Simulation summary

In3GaSe3S (P3m1), +2% biaxial strain in the (0001) plane / PET-MAD-S 1.6+D3(BJ) (machine-learned potential) / average volume per atom 28.1 A^3/atom
InNa3Se2 (indium sodium selenide) (Pmmm, orthorhombic), at p = 2 GPa / PBE / computed electronic band gap 0.00 eV
Eu10Ru6Zn3Al (R3) / PBE+U / cell parameter a 14.14 Å / c-axis lattice parameter 8.732 Å
Pt-Ag compound PtAg4 (Im-3m, cubic), constrained to the PtHg4 lattice / PBE / DOS near EF (about ±0.2 eV) 0.291 states/eV per atom
willemite-II Si3N4 / PBE0@PBE / computed electronic band gap 6.24 eV [expt.: Si3N4 (amorphous): band gap 5.0 eV (approximate value)]
BaSrZr2O6 (Amm2) / MACE-MPA-0 (machine-learned potential) (remark: without LO-TO splitting) / maximum zone-center phonon frequency (no LO-TO splitting) 748 cm⁻¹
ordered W0.5Mo0.5Ge0.75Si1.25 (Pm, monoclinic) / r2SCAN / E_form -0.22 eV atom⁻¹
Ge2SiC (P-4m2, tetragonal), -1% biaxial strain parallel to (001) / revPBE+D3(BJ) / average volume per atom 16.0 A^3/atom
Ba2TiTaO6 (P4/mmm) / PBE / crystallographic density Dx 7.343 g/cm3 / nearest-neighbor distance averaged over all atoms 2.184 Å / cell parameter a 4.073 Å / c-axis lattice parameter 8.172 Å / mean bond length between the Ti site and its 6 nearest neighbours 2.048 Å
ordered Hg0.75Zn0.25S0.5Se0.5 (Cm, monoclinic) / Stillinger-Weber (force field) / bulk modulus 64 GPa
Li3Sb (Fm-3m), -1.2% biaxial strain in the (111) plane / GW (G0W0@PBEsol) / computed smallest direct gap 3.152 eV [expt.: Li3Sb (Fm-3m): smallest direct gap 3.1 eV (film, optical)]
ordered Ta0.25Nb0.75P (C2, monoclinic), -3% biaxial strain parallel to (010) / PBEsol / average volume per atom 15.0 A^3/atom
Si2CO6 (C2), -2.4% uniaxial strain along [010] / PBE / electron effective mass m* 0.74 m_0
AsNiSe3 (C2/m, monoclinic), at p = 4.5 GPa / LDA / computed electronic band gap 0.00 eV
α-BeCl2 (Ibam, orthorhombic), +2% biaxial strain parallel to (100) / GLLB-SC / reciprocal of the direction-averaged inverse hole effective mass 3.084 m_0
CdHg5Te6 (cadmium mercury telluride) (Pm, monoclinic) / PET-OMat-S (machine-learned potential) / Hill-averaged shear modulus GH 15.78 GPa / VRH-averaged elastic modulus E 41.02 GPa / νH 0.300 / polycrystalline longitudinal sound velocity 2.798 km s⁻¹ / transverse sound velocity vt of the polycrystalline aggregate 1.497 km s⁻¹ / Debye temperature (elastic) 149.4 K
2H-WSe2 (P63/mmc) / rev-vdW-DF2 / C33 50.04 GPa / C44 17.17 GPa / νH 0.201 [expt.: WSe2 (2H, P63/mmc): C33 52.1 GPa (few layers, 300 K, Raman spectroscopy with linear chain analysis), C44 18.6 GPa (few layers, 300 K, Raman spectroscopy with linear chain analysis)]
NaGaTe2 (sodium gallium telluride) (I-42d, tetragonal) / r2SCAN / average volume per atom 33.8 A^3/atom
HfZrB2 (P4/mmm) / PBEsol / DOS near EF (about ±0.2 eV) 0.556 states/eV per atom / Fermi-surface average of vF 6.573 10⁵ m/s
rutile FeF2 / PBEsol / computed electronic band gap 0.20 eV
Au-Cu-Sn compound AuCu3Sn4 (P2/m, monoclinic), +1.5% biaxial strain parallel to (001) / r2SCAN / DOS near EF (about ±0.2 eV) 0.311 states/eV per atom
ordered Ge0.5Si2.5N4 (I-4, tetragonal), +0.75% biaxial strain parallel to (100) / GFN1-xTB (tight binding) / average volume per atom 10.7 A^3/atom
full-Heusler MnCo2Ge / PBEsol / computed electronic band gap 0.00 eV [expt.: band gap 0 eV (L21 Heusler, metallic, no gap)]
ordered ZnS0.5Se0.5 (P-4m2, tetragonal) / PBE / crystallographic density Dx 4.596 g/cm3 / nearest-neighbor distance averaged over all atoms 2.400 Å / cell parameter a 3.954 Å / c-axis lattice parameter 5.589 Å / shortest Zn–X distance (X any atom) 2.379 Å
LiCuVF6 (lithium copper vanadium fluoride) (P321, trigonal) / PBE+U / average volume per atom 11.2 A^3/atom
HfMoN (hafnium molybdenum nitride) (P3m1, trigonal) / PBEsol / cell parameter a 3.126 Å / c-axis lattice parameter 4.760 Å / crystallographic density Dx 11.89 g/cm3 / nearest-neighbor distance averaged over all atoms 2.143 Å
ScAlO3 (R-3c), at 15 GPa / PBEsol0 / computed smallest direct gap 6.649 eV
ordered LiTa0.5Nb0.5O3 (Amm2, orthorhombic), +4.5% biaxial strain parallel to (100) / PBEsol (remark: doubtful) / electron effective mass m* 2.90 m_0
ordered Ba0.5Ca0.5TiO3 (P4mm, tetragonal) / SevenNet-0+D3(BJ) (machine-learned potential) / E_form -3.21 eV atom⁻¹
BiCoS3 (bismuth cobalt sulfide) (P4mm, tetragonal) / PBEsol / average volume per atom 19.4 A^3/atom
TiMoSi4 (titanium molybdenum silicide) (F222, orthorhombic), [100] axis strained uniaxially by -2% / MACE-MPA-0 (machine-learned potential) / average volume per atom 13.6 A^3/atom
MgSeO4 (Cmcm, orthorhombic), -1.5% biaxial strain parallel to (001) / PET-MAD-S 1.6 (machine-learned potential) / energy difference ΔE with respect to the unstrained lattice 3.122 meV/atom / average in-plane normal stress (+ tensile, − compressive) -2.775 GPa